Calculated properties

We ran DFT-HSE06 on RbCaH3 (Pm-3m) and found that its lattice parameter a is 4.527 Å, its theoretical density is 2.301 g/cm3 and its avg. NN distance rNN is 2.451 Å. Experimentally, it has a = 4.547 Å (experimental value quoted from Sato et al.).

We ran DFT-r2SCAN on Hg4SiGe3Te4 (P3m1) (remark: doubtful) and found that its density of electronic states g(E) within roughly 0.4 eV on either side of the Fermi level is 0.154 states/eV per atom.

We ran HISS on CrZrN (P4/nmm) and found that its theoretical Eg is 0.00 eV.

When Pt3Ti (I4/mmm) is calculated with DFT-HSE06, the theoretical Eg is 0.00 eV.

We ran DFT-PBEsol on BaCaCdS3 (Cmcm) and found that its theoretical Eg is 2.18 eV.

When ZnPdSr2N (P4/mmm) is calculated with DFT-PBEsol, the theoretical density is 5.757 g/cm3, the avg. NN distance rNN is 2.453 Å, the lattice parameter a is 5.241 Å, the lattice parameter c is 3.791 Å and the ⟨d⟩ from the Zn site to its 2 NNs is 1.895 Å.

We ran DFT-HSE06 on Ga4Ba (I4/mmm) and found that its theoretical Eg is 0.00 eV.

When CaZnGa2Al (I-4m2) (+3% biaxial strain in the (001) plane, other dimensions held) is calculated with DFT-PBEsol, the lowest zone-centre optic mode frequency (negative when imaginary) is 70.70 1/cm.

When AuK2Cs3Sb2 (R-3m) (biaxial ε∥ = -1.2%, (0001) plane) is calculated with DFT-PBEsol, the static dielectric constant is 13.6.

We ran DFT-PBEsol on Ga3B2As4Sb (R3m) and found that its formation enthalpy is 0.01 eV per atom.

When NiAu2CuSn2 (Immm) is calculated with DFT-HSE06 (remark: without LO-TO splitting), the ω_max(Γ) is 188 1/cm.

When SrZnSi (P63/mmc) is calculated with DFT-PBEsol, the lowest zone-centre optic mode frequency (negative when imaginary) is 88.58 1/cm.